{"formula": "Pca21-phase HfO2 with Ta on 12.5% and vacancies on 3.12% of the cation sites, the vacancies compensating the dopant charge", "case": "unstressed, a single quasi-random Hf27Ta4O64 supercell, uniform P reversal in which polar and spacer layers trade places", "xc": "HSE06 on r2SCAN+rVV10 geometries", "calculated VBM–CBM gap (at the transition state) [eV]": 5.5}
{"formula": "anatase-phase TiO2 with 1 Ti replaced by V and 1 O replaced by N in a cell of 8 formula units", "case": "most stable ordering identified (Cm), optimized at zero stress", "xc": "DD-PBE0 on r2SCAN+rVV10 geometries", "remark": "not checked against measurements", "calculated VBM–CBM gap [eV]": 2.9}
{"formula": "Ti-substituted Pca2₁ Hf0.5Zr0.5O2, 6.25% of cation sites", "case": "(111) epitaxial film, +2% biaxial strain, alloy modeled by one Hf15Zr15Ti2O64 SQS", "xc": "HSE06 on r2SCAN+rVV10 geometries", "remark": "not checked against measurements", "calculated VBM–CBM gap (counting any defect levels) [eV]": 4.7}
{"formula": "w-Al0.67Sc0.33N:Ga with Ga at 16.7% of cation sites", "case": "(0001) epitaxial film, -3% biaxial strain, alloy modeled by one Al24Sc16Ga8N48 SQS", "xc": "DFT-PBEsol", "remark": "the same calculation in HSE06 missed its lab check", "calculated VBM–CBM gap (counting any defect levels) [eV]": 3.5}
{"formula": "tetragonal P42/nmc phase of ZrO2 with Ta substituting on 12.5% of the cation sublattice, charge-balanced by vacancies on 3.12% of the cation sites", "case": "zero pressure, one Zr27Ta4O64 SQS", "xc": "HSE06 on r2SCAN+rVV10 geometries", "remark": "not checked against measurements", "calculated VBM–CBM gap (counting any defect levels) [eV]": 5.2}
{"formula": "polar orthorhombic HfO2 containing Sn on 6.25% of cation sites and uncompensated V_O on 1.56% of O sites", "case": "cell relaxed to zero stress, single Hf30Sn2O63 SQS, all units switched together via the tetragonal structure", "xc": "HSE06 on r2SCAN+rVV10 geometries", "remark": "the tetragonal structure is distorted", "calculated VBM–CBM gap (at the transition state) [eV]": 4.2}
{"formula": "Ce-substituted Pca2₁ Hf0.5Zr0.5O2, 12.5% of cation sites", "case": "(001) epitaxial film, -2% biaxial strain, alloy modeled by one Hf14Zr14Ce4O64 SQS", "xc": "HSE06 on r2SCAN+rVV10 geometries", "remark": "not checked against measurements", "calculated VBM–CBM gap (counting any defect levels) [eV]": 4.0}
{"formula": "Ce-doped t-Hf0.5Zr0.5O2 (P42/nmc, 6.25% Ce on cation sites)", "case": "coherent with the (001) plane of the polar phase at -2% biaxial strain, in its own most stable orientation, one SQS supercell (Hf15Zr15Ce2O64)", "xc": "DFT (r2SCAN)", "remark": "not checked against measurements", "calculated VBM–CBM gap (counting any defect levels) [eV]": 2.8}
{"formula": "polar orthorhombic (Pca21) Hf0.5Zr0.5O2 with La on 6.25% of the cation sites and compensating vacancies on 1.56% of the O sites", "case": "(111) film at -3% biaxial strain, one quasi-random Hf15Zr15La2O63 cell, lowest unconstrained path found for polarization reversal in 32 formula units", "xc": "HSE06 on r2SCAN+rVV10 geometries", "calculated VBM–CBM gap (at the transition state) [eV]": 4.7}
{"formula": "180° wall between polar domains on the (10-10) plane of wurtzite CdS", "case": "zigzag inversion domain boundary of IDB* type, (0001) biaxial strain of +3%", "xc": "HSE06 on r2SCAN+rVV10 geometries", "remark": "not checked against measurements; small changes of the gap are unreliable", "calculated VBM–CBM gap (of a single domain, on the supercell's k-mesh) [eV]": 2.1, "calculated VBM–CBM gap (with the walls, on the supercell's k-mesh) [eV]": 2.0, "ΔE_VBM relative to a single domain [eV]": 0.02, "CBO relative to a single domain [eV]": 0.01}
{"formula": "monoclinic P21/c Hf0.5Zr0.5O2 with 12.5% cation-site Ga doping and 3.12% of O sites vacant for charge compensation", "case": "coherent with the (001) plane of the polar phase at 0% biaxial strain, in its own most stable orientation, one SQS supercell (Hf14Zr14Ga4O62)", "xc": "DFT (LDA)", "remark": "not checked against measurements", "calculated VBM–CBM gap (counting any defect levels) [eV]": 3.7}
{"formula": "beta′-MoO3", "xc": "r2SCAN+rVV10//rev-vdW-DF2", "remark": "on a k-mesh that can miss the band edges", "calculated VBM–CBM gap [eV]": 1.9, "measured": "MoO3 (orthorhombic alpha-MoO3, Pnma): band gap = 3.2 eV"}
{"formula": "w-AlN:Lu with Lu at 25% of cation sites", "case": "zero pressure, one Al36Lu12N48 SQS", "xc": "DFT (r2SCAN)", "remark": "the same calculation in HSE06 missed its lab check", "calculated VBM–CBM gap (counting any defect levels) [eV]": 3.8}
{"formula": "rs-GaN with 16.7 cation% Sc", "case": "zero pressure, one Ga40Sc8N48 SQS", "xc": "r2SCAN+rVV10", "remark": "the same calculation in HSE06 missed its lab check", "calculated VBM–CBM gap (counting any defect levels) [eV]": 1.8}
{"formula": "anatase TiO2 supercell of 12 formula units with 4 Mg and 8 Ta substituting for Ti", "case": "minimum-energy configuration among those examined, no residual stress, sp. gr. P-1", "xc": "DD-PBE0 on r2SCAN+rVV10 geometries", "remark": "not checked against measurements", "calculated VBM–CBM gap [eV]": 5.5}
{"formula": "Ce-doped t-HfO2 (P42/nmc, 12.5% Ce on cation sites)", "case": "coherent with the (111) plane of the polar phase at 0% biaxial strain, in its own most stable orientation, one SQS supercell (Hf28Ce4O64)", "xc": "HSE06 on r2SCAN+rVV10 geometries", "remark": "not checked against measurements; the tetragonal cell is distorted, and is tetragonal only on average", "calculated VBM–CBM gap (counting any defect levels) [eV]": 3.8}
{"formula": "O-deficient Al-doped monoclinic Hf0.5Zr0.5O2 (P21/c), 6.25% of cations replaced by Al, 1.56% of O sites vacant to balance the dopant and 3.12% more vacant and uncompensated", "case": "zero pressure, one Hf15Zr15Al2O61 SQS", "xc": "hybrid DFT (HSE06)", "remark": "not checked against measurements", "calculated VBM–CBM gap (counting any defect levels) [eV]": 1.7}
{"formula": "perovskite SrTiO3/BaTiO3 (111) superlattice", "case": "2 and 2 cation planes in turn, stress-free, space group Cm", "xc": "DD-PBE0 on r2SCAN+rVV10 geometries", "remark": "not checked against measurements", "calculated VBM–CBM gap [eV]": 3.6}
{"formula": "ZrO2 (polar orthorhombic Pca2₁) doped with Sr on 6.25% of the cation sublattice and charge-balanced by vacancies on 3.12% of O sites", "case": "zero pressure, one Zr30Sr2O62 SQS", "xc": "HSE06 on r2SCAN+rVV10 geometries", "remark": "not checked against measurements", "calculated VBM–CBM gap (counting any defect levels) [eV]": 5.0}
{"formula": "perovskite SrTiO3 with 1 In substituting for Ti and 1 H interstitial per 4 formula units", "case": "relaxed to zero stress, lowest-energy configuration sampled, SG P1", "xc": "HSE06 on r2SCAN+rVV10 geometries", "remark": "not checked against measurements", "calculated VBM–CBM gap [eV]": 3.6}
{"formula": "wurtzite GaN with La on 33.3% of the cation sites", "case": "(0001) film at +1% biaxial strain, one quasi-random Ga32La16N48 cell, uniform polarization reversal through the layered hexagonal structure", "xc": "HSE06 on r2SCAN+rVV10 geometries", "calculated VBM–CBM gap (at the transition state) [eV]": 1.8}
{"formula": "wurtzite ZnO with Cd on 4.17% of the cation sites", "case": "stress-free, one quasi-random Zn46Cd2O48 cell", "xc": "HSE06 on r2SCAN+rVV10 geometries", "remark": "this method missed its lab check", "calculated VBM–CBM gap (counting any defect levels) [eV]": 2.5}
{"formula": "antipolar orthorhombic ZrO2 (Pbca) with 3.12 cat.% Al, 3.12 cat.% Y and charge-compensating oxygen vacancies (1.56% of O sites)", "case": "zero pressure, one Zr30AlYO63 SQS", "xc": "HSE06 on r2SCAN+rVV10 geometries", "remark": "not checked against measurements", "calculated VBM–CBM gap (counting any defect levels) [eV]": 5.4}
{"formula": "w-AlN:Lu with Lu at 41.7% of cation sites", "case": "zero pressure, one Al28Lu20N48 SQS", "xc": "DFT (LDA)", "remark": "the same calculation in HSE06 missed its lab check", "calculated VBM–CBM gap (counting any defect levels) [eV]": 3.0}
{"formula": "tetragonal (P42/nmc) ZrO2 with Ti on 6.25% of the cation sites", "case": "clamped to the polar phase's (001) plane at -3% biaxial strain, in its own lowest orientation, one quasi-random Zr30Ti2O64 cell", "xc": "HSE06 on r2SCAN+rVV10 geometries", "remark": "not checked against measurements", "calculated VBM–CBM gap (counting any defect levels) [eV]": 5.2}
{"formula": "AbA-BcB-CbC-stacked 3-layer WSe2", "case": "sites labeled bottom to top, uppercase for anions and lowercase for cations", "xc": "rev-vdW-DF2 with spin-orbit coupling", "remark": "not checked against measurements", "calculated VBM–CBM gap [eV]": 1.0}
{"formula": "polar orthorhombic (Pca21) ZrO2 with Ge on 6.25% of the cation sites", "case": "(111) film at -1% biaxial strain, one quasi-random Zr30Ge2O64 cell, uniform polarization reversal with oxygen crossing the cation planes, through Pbcm", "xc": "HSE06 on r2SCAN+rVV10 geometries", "calculated VBM–CBM gap (at the transition state) [eV]": 5.2}
{"formula": "perovskite NaTaO3", "case": "(001) film at +1% biaxial strain, space group P21/m", "xc": "r2SCAN+rVV10", "remark": "not checked against measurements", "calculated VBM–CBM gap [eV]": 3.1}
{"formula": "monoclinic (P21/c) HfO2 with uncompensated vacancies on 6.25% of the O sites", "case": "stress-free, Hf32O60 cell", "xc": "r2SCAN+rVV10", "remark": "not checked against measurements", "calculated VBM–CBM gap (counting any defect levels) [eV]": 1.1}
{"formula": "ZrO2 (polar orthorhombic Pca2₁) doped with Nd on 6.25% of the cation sublattice and charge-balanced by vacancies on 1.56% of O sites", "case": "unstressed, a single quasi-random Zr30Nd2O63 supercell, uniform P reversal in which polar and spacer layers trade places", "xc": "HSE06 on r2SCAN+rVV10 geometries", "remark": "4f levels left out", "calculated VBM–CBM gap (at the transition state) [eV]": 5.0}
{"formula": "ZrO2 (polar orthorhombic Pca2₁) doped with Mg on 3.12% of the cation sublattice and charge-balanced by vacancies on 1.56% of O sites", "case": "(001) film, +2% biaxial strain, Zr31MgO63 SQS cell, homogeneous polarization switching via Pbcm with O crossing the cation planes", "xc": "HSE06 on r2SCAN+rVV10 geometries", "calculated VBM–CBM gap (at the transition state) [eV]": 4.7}
{"formula": "GaN, layered hexagonal, buckling suppressed by constraint, Sc dopant on 8.33% of cation sites", "case": "zero pressure, one Ga44Sc4N48 SQS", "xc": "HSE06 on r2SCAN+rVV10 geometries", "remark": "this method missed its lab check", "calculated VBM–CBM gap (counting any defect levels) [eV]": 2.8}